GeScSbSe4 (I-4m2, no. 119) by SevenNet-0 (machine-learned potential) (remark: without LO-TO splitting) => highest Γ-point phonon frequency 160 cm⁻¹
Ta2NbC3 (Amm2, no. 38) by SevenNet-0 (machine-learned potential) (remark: without LO-TO splitting) => highest Γ-point phonon frequency 585 cm⁻¹
NbS2 (P63/mmc) by PBE+D3(BJ) (remark: without LO-TO splitting) => highest Γ-point phonon frequency 410 cm⁻¹ [experimental value: NbS2 (3-layer polytype, R3m): highest zone-centre phonon 450 cm⁻¹ (Raman spectroscopy)]
Cs2VPbCl6 (Fm-3m, no. 225), using the Cs2VPbBr6 cell parameters by GGA-PBEsol (remark: without LO-TO splitting) => highest Γ-point phonon frequency 214 cm⁻¹
CdZnCl4, atomically thin sheet, +1.2% in-plane biaxial strain by GGA-PBE (remark: without LO-TO splitting) => highest Γ-point phonon frequency 240 cm⁻¹
Cr2AlTaSe6 (R3, no. 146) by MACE-MPA-0 (machine-learned potential) (remark: without LO-TO splitting) => highest Γ-point phonon frequency 260 cm⁻¹
Ga4PAs3 (Pmm2, no. 25) by MACE-MPA-0 (machine-learned potential) (remark: without LO-TO splitting) => highest Γ-point phonon frequency 333 cm⁻¹
K4SnS4 (P-43m, no. 215) by GGA-PBEsol (remark: without LO-TO splitting) => highest Γ-point phonon frequency 329 cm⁻¹
Ge3Si (R-3m, no. 166), +1% (0001) biaxial strain by GFN1-xTB (tight binding) (remark: without LO-TO splitting) => highest Γ-point phonon frequency 377 cm⁻¹
L12 Pd3Au, (110) biaxial strain, ε∥ = +2%, ε⊥ = 0 by GGA-PBE (remark: without LO-TO splitting) => highest Γ-point phonon frequency 174 cm⁻¹
MoSiC2 (P3m1, no. 156), +3% (10-10) biaxial strain by PET-MAD-S 1.6 (machine-learned potential) (remark: without LO-TO splitting) => highest Γ-point phonon frequency 764 cm⁻¹
FeTaSe4, atomically thin sheet, uniaxial strain of +1.2% parallel to the shortest primitive vector by GGA-PBE (remark: without LO-TO splitting) => highest Γ-point phonon frequency 307 cm⁻¹
TiWO5 (Pmc21) by PET-OMAD-S (machine-learned potential) (remark: without LO-TO splitting) => highest Γ-point phonon frequency 1032 cm⁻¹
anatase (TiO2) by PET-OMat-S (machine-learned potential) (remark: without LO-TO splitting) => highest Γ-point phonon frequency 605 cm⁻¹ [experimental value: highest zone-centre phonon 639 cm⁻¹ (anatase, powder, Raman)]
AuMnC2O6 (R-3, no. 148) by PET-OMat-S (machine-learned potential) (remark: without LO-TO splitting) => highest Γ-point phonon frequency 1327 cm⁻¹
W3MoSe6Te2 (Pm, no. 6) by SevenNet-l3i5+D3(BJ) (machine-learned potential) (remark: without LO-TO splitting) => highest Γ-point phonon frequency 315 cm⁻¹